Compound  Symmetry  Case  Theory  Remark  Result  experimental value
Li2MgI4  Cmmm  Se substituting for I (5-fold site), 1 in 16  r²SCAN  -  total spin moment per cell 1 μ_B  -
orthorhombic gallium monoxide(100) surface  Immm  9.8 Å film  GGA-PBEsol  -  electron affinity χ 4.0 eV  -
monoclinic In$_4$Bi(001) surface  C2/m  16.5 Å film  GGA-PBEsol  -  vacuum work function 4.0 eV  -
Zr6AlGaP  P-6  -  AM05  doubtful: it includes the strain energy of another functional's geometry  formation energy referenced to the P-62m phases of Zr$_6$Al$_2$P and Zr$_6$Ga$_2$P 0.012 meV per atom  -
FeAl  Imma  (001) surface, 8.2 Å film  r²SCAN  -  mean nearest-neighbor separation 2.470 angstrom; slab thickness between the outermost nuclei 6.370 angstrom; minimum nearest-neighbour distance 2.383 angstrom  -
tetragonal Hf$_2$Ge  I4/mcm  -  r²SCAN  -  enthalpy of formation -0.7 eV/atom  -
tetragonal Rb$_2$HgGeSe$_4$(100) surface  I-4  3.9 Å film  mBEEF  -  VBM depth below vacuum 5.6 eV  -
B2 NiMn  Pm-3m  -  BLYP  -  electronic DOS in a window of about ±0.4 eV centered on the Fermi energy 0.833 states/eV per atom; spin polarisation in the vicinity of the Fermi level -43.60 %; largest on-site spin moment 3.401 μ_B  -
CaCo$_2$Si$_2$  -  thin (100)-oriented layer, about 10 Å thick, with Zn for the outermost Co  HSE06  -  electronic DOS in a window of about ±0.2 eV centered on the Fermi energy 0.379 states/eV per atom  -
trigonal MgZn$_3$Se$_3$Te(11-20) surface  P3m1  4.1 Å film  HISS  -  calculated energy gap 4.0 eV  -
monoclinic SrCa$_5$S$_6$  C2/m  Bi atom occupying a S lattice site (Bi$_{S}$) (site 1 of 2), 1 in 18  r²SCAN+D3(BJ)  -  total spin moment per cell 1 μ_B; largest on-site spin moment 0.425 μ_B  -
tetragonal Ba$_2$Ag$_3$Se$_2$S$_2$(100) surface  I4/mmm  7.1 Å film  GGA-PBEsol  -  vacuum work function 4.6 eV  -
trigonal BaAlP$_2$O$_8$  P-3m1  -  LAK  -  electronic DOS in a window of about ±0.4 eV centered on the Fermi energy 0.499 states/eV per atom  -
tetragonal ditantalum silicide  I4/mcm  Ga atom occupying a Ta lattice site (Ga$_{Ta}$), 1 in 16  r²SCAN+SOC  -  electronic DOS in a window of about ±0.4 eV centered on the Fermi energy 0.474 states/eV per atom  -
L12 Fe$_3$Pt  -  -  MS1  -  electronic DOS in a window of about ±0.4 eV centered on the Fermi energy 0.933 states/eV per atom; spin polarisation in the vicinity of the Fermi level -59.21 %; largest on-site spin moment 2.869 μ_B  ordered moment 2.7 μB (for Fe)
tetragonal Hf$_5$NbRh$_4$(110) surface  P4/mmm  9.3 Å film  r²SCAN+SOC  -  vacuum work function 4.1 eV  -
orthorhombic sodium carbide(010) surface  Immm  8.1 Å film  HSE06  -  calculated energy gap 4.4 eV  -
orthorhombic La$_2$YNi(100) surface  Pnma  10.4 Å film  r²SCAN  doubtful: it includes the strain energy of another functional's geometry  surface formation energy 1.1 J/m²  -
cubic scandium mononitride  -  Lu atom occupying a Sc lattice site (Lu$_{Sc}$), 1 in 16  MACE-MPA-0 (machine-learned potential)  -  ΔE$_{sub}$ 0.2 eV  -
V3Co13  Amm2  neutral Co vacancy (site 7 of 7), 32-atom cell, V-rich  PET-OMat-S (machine-learned potential)  -  formation energy 1.8 eV  -
hexagonal Th$_5$Pb$_4$  P6$_3$/mcm  Cd atom occupying a Pb lattice site (Cd$_{Pb}$) (8-fold site), 1 in 16  r²SCAN+SOC  doubtful: it includes the strain energy of another functional's geometry  ΔE$_{sub}$ 0.8 eV  -
orthorhombic ZrIBr$_2$  Amm2  S atom occupying a Br lattice site (S$_{Br}$) (site 1 of 3), 1 in 16  rVV10  -  electronic DOS in a window of about ±0.4 eV centered on the Fermi energy 0.422 states/eV per atom  -
monoclinic lanthanum(III) tungstate  C2/c  Sc atom occupying a La lattice site (Sc$_{La}$), 1 in 4  HSE06  -  ΔE$_{sub}$ 1.6 eV  -
orthorhombic Rb$_2$Co$_2$NiS$_4$(110) surface  Fmmm  4.9 Å film  HSE06  -  net spin moment 0.4 μ_B/atom  -